SnAu2Cd (Fm-3m, cubic) was studied in HISS+SOC, where its cell volume per atom equals 20.1 Å^3/atom.
Within SevenNet-l3i5 (machine-learned potential), L10 PtCo (uniaxial strain ε = -1% along [001]) is found to have a cell volume per atom of 13.5 Å^3/atom. In the lab, unstrained PtCo (P4/mmm) shows a volume of 13.34 Å³/atom (diffraction).
Within hybrid DFT (HSE06), GaB3As3Sb (P3m1) is found to have a cell volume per atom of 16.8 Å^3/atom.
Within hybrid DFT (HSE06), Sc4SiSe3 (I4/mmm, tetragonal) (uniaxial strain ε = -2% along [100]) is found to have a cell volume per atom of 19.9 Å^3/atom.
Bi4Se3O4 (Amm2, orthorhombic) was studied in hybrid DFT (HSE06), where its cell volume per atom equals 19.7 Å^3/atom.
Within hybrid DFT (HSE06), BiMg2SbO6 (R-3, rhombohedral) is found to have a cell volume per atom of 12.5 Å^3/atom.
InAgCu2Sn8 (I4/mmm) was studied in DFT (PBEsol), where its cell volume per atom equals 24.5 Å^3/atom.
SnTiLi4N4 (C2/m, monoclinic) was studied in PBEsol+U, where its cell volume per atom equals 9.4 Å^3/atom.
Within DFT (r2SCAN), GeSi3C6 (Cm) (at 5 GPa) is found to have a cell volume per atom of 9.6 Å^3/atom.
Within DFT (PBEsol), Ga2CaS2Se2 (Cccm, orthorhombic) is found to have a cell volume per atom of 22.9 Å^3/atom.
Sn2SeTe (Pmmn) was studied in hybrid DFT (HSE06), where its cell volume per atom equals 30.4 Å^3/atom.
CdHg3ZnSe5 (Imm2) (at 8 GPa) was studied in PET-OMAD-S (machine-learned potential), where its cell volume per atom equals 24.3 Å^3/atom.
Within DFT (PBEsol), HgHfSe2 (P3m1, trigonal) is found to have a cell volume per atom of 27.1 Å^3/atom.
Within DFT (LDA), K2RbTeH (P4/mmm, tetragonal) is found to have a cell volume per atom of 28.8 Å^3/atom.
ZrCu2RbKTe4 (P2, monoclinic) was studied in SG4, where its cell volume per atom equals 30.0 Å^3/atom.
Within DFT (PBEsol), AgGaS2 (R3m) is found to have a cell volume per atom of 18.6 Å^3/atom. As measured, AgGaS2 (I-42d) has a volume of 21.15 Å³/atom (diffraction).
Sb4Se4BrCl3 (P3m1) (-3.6% uniaxial strain along [1-100]) was studied in MACE-MPA-0+D3(BJ) (machine-learned potential), where its cell volume per atom equals 29.5 Å^3/atom.
HfSiC2 (Pmc21) (-3.6% biaxial strain in the (001) plane) was studied in AM05, where its cell volume per atom equals 12.3 Å^3/atom.
cuprite cuprous oxide (uniaxial strain ε = +1.5% along [110]) was studied in PET-OMat-S (machine-learned potential), where its cell volume per atom equals 13.1 Å^3/atom. When unstrained Cu2O (Pn-3m) is measured, the volume is 12.96 Å³/atom (diffraction).
Within GFN1-xTB (tight binding), Zr3SSe5 (P3m1, trigonal) (-1% (0001) biaxial strain) (remark: doubtful: it relaxed to a cell whose proportions differ from the given one's by over 8%) is found to have a cell volume per atom of 23.7 Å^3/atom.
Ca4AsPF2 (Pmm2, orthorhombic) was studied in DFT (r2SCAN), where its cell volume per atom equals 21.7 Å^3/atom.
Within DFT (LDA), TiSc (P-6m2, hexagonal) (SL with (m, n) = (3, 3)) (remark: doubtful) is found to have a cell volume per atom of 19.0 Å^3/atom.
Within r2SCAN+rVV10, Pb2Sb2STe4 (R3m, rhombohedral) is found to have a cell volume per atom of 32.4 Å^3/atom.
ordered In0.2Ga0.2Al0.6Sb (R3m, rhombohedral) was studied in PET-MAD-S 1.6 (machine-learned potential), where its cell volume per atom equals 30.5 Å^3/atom.